First-principles data

As measured, Ni2TaAl (Fm-3m) has a = 5.96 Å. We ran RPBE on Ni2TaAl (Fm-3m, no. 225) (remark: the lattice has imaginary phonons at 295 K in one or more functionals) and found that its unit-cell parameter a is 6.0291 Å.
When Be-doped layered hexagonal ZnO (33.3% of cation sites, layers held flat) (relaxed lattice parameters and positions (zero stress), one Zn32Be16O48 SQS, no configurational averaging) is calculated with DFT (r2SCAN) (remark: not checked against measurements), the a lattice parameter is 3.145 Å and the unit-cell edge c is 4.771 Å.
When NbH2 (Fm-3m) is measured, a = 4.53 Å (300 K, experimental value quoted in a review table). When fluorite-type niobium dihydride (Fm-3m, no. 225) is calculated with RPBE, the unit-cell parameter a is 4.581 Å.
When GaN (wurtzite), Lu content 16.7% of cation sites ((0001) film, εxx = εyy = +3%, single SQS cell (Ga40Lu8N48)) is calculated with r²SCAN+rVV10 (remark: not checked against measurements), the a lattice parameter is 3.363 Å and the unit-cell edge c is 5.106 Å.
When layered h-AlN (constrained flat) doped with 8.33 cat.% Hf and with C on 8.33% of the anion sites (relaxed lattice parameters and positions (zero stress), one Al44Hf4C4N44 SQS, no configurational averaging) is calculated with DFT (r2SCAN) (remark: not checked against measurements), the a lattice parameter is 3.337 Å and the unit-cell edge c is 4.245 Å.
We ran r²SCAN+rVV10 on HfO2 (polar orthorhombic Pca2₁) doped with Ca on 3.12% of the cation sublattice and charge-balanced by vacancies on 1.56% of O sites ((001) film, εxx = εyy = 0%, single SQS cell (Hf31CaO63)) (remark: not checked against measurements) and found that its a lattice parameter is 5.235 Å, its lattice parameter b is 5.021 Å and its unit-cell edge c is 5.063 Å.
We ran r²SCAN+rVV10 on AlN (wurtzite), Nd content 8.33% of cation sites (relaxed lattice parameters and positions (zero stress), one Al44Nd4N48 SQS, no configurational averaging) (remark: not checked against measurements) and found that its a lattice parameter is 3.175 Å and its unit-cell edge c is 5.058 Å.
We ran DFT (LDA) on B-doped layered hexagonal AlN (16.7% of cation sites, layers held flat) (-1% biaxial strain relative to the wurtzite phase's (0001) plane, one Al40B8N48 SQS cell) (remark: not checked against measurements) and found that its a lattice parameter is 2.972 Å and its unit-cell edge c is 4.816 Å.
When polar orthorhombic (Pca21) ZrO2 with Ge on 3.12% of the cation sites and Ti on 3.12% of the cation sites (relaxed lattice parameters and positions (zero stress), one Zr30GeTiO64 SQS, no configurational averaging) is calculated with DFT (LDA) (remark: not checked against measurements), the a lattice parameter is 5.215 Å, the lattice parameter b is 4.997 Å and the unit-cell edge c is 5.018 Å.
We ran DFT (r2SCAN) on boron- and lanthanum-codoped wurtzite AlN, with 12.5% and 12.5% of cation sites occupied, respectively (relaxed lattice parameters and positions (zero stress), one Al36B6La6N48 SQS, no configurational averaging) (remark: not checked against measurements) and found that its a lattice parameter is 3.212 Å and its unit-cell edge c is 5.049 Å.
We ran DFT (LDA) on anatase TiO2 with 2 La for Ti and 2 interstitial H in 8 formula units (lowest arrangement found, stress-free, space group P-1, the ideal anatase cell's axes a ≤ b) (remark: not checked against measurements; the anatase cell is partly reconstructed) and found that its unit cell parameter a is 3.692 Å, its b is 3.928 Å, its cell parameter along the c axis is 10.804 Å, its Vf.u. is 38.40 Å^3 and its maximum deviation of the cell angles from 90° is 10.6 deg.
We ran DFT (r2SCAN) on Be-doped layered hexagonal ZnO (16.7% of cation sites, layers held flat) (relaxed lattice parameters and positions (zero stress), one Zn40Be8O48 SQS, no configurational averaging) (remark: not checked against measurements) and found that its a lattice parameter is 3.264 Å and its unit-cell edge c is 4.665 Å.
When In-doped layered hexagonal Al0.83Sc0.17N (16.7% of cation sites, layers held flat) (relaxed lattice parameters and positions (zero stress), one Al32Sc8In8N48 SQS, no configurational averaging) is calculated with DFT (r2SCAN) (remark: not checked against measurements), the a lattice parameter is 3.433 Å and the unit-cell edge c is 4.390 Å.
We ran DFT (LDA) on Zn0.67Mg0.33O (wurtzite), Ca content 4.17% of cation sites (relaxed lattice parameters and positions (zero stress), one Zn30Mg16Ca2O48 SQS, no configurational averaging) (remark: not checked against measurements) and found that its a lattice parameter is 3.228 Å and its unit-cell edge c is 5.119 Å.
We ran DFT (r2SCAN) on AlN (wurtzite), Sc content 16.7% of cation sites ((0001) film, εxx = εyy = +3%, single SQS cell (Al40Sc8N48)) (remark: not checked against measurements) and found that its a lattice parameter is 3.279 Å and its unit-cell edge c is 4.866 Å.
As measured, BAs (F-43m) has a = 4.777 Å. We ran RPBE on boron monoarsenide (BAs) (F-43m, no. 216) and found that its unit-cell parameter a is 4.839 Å.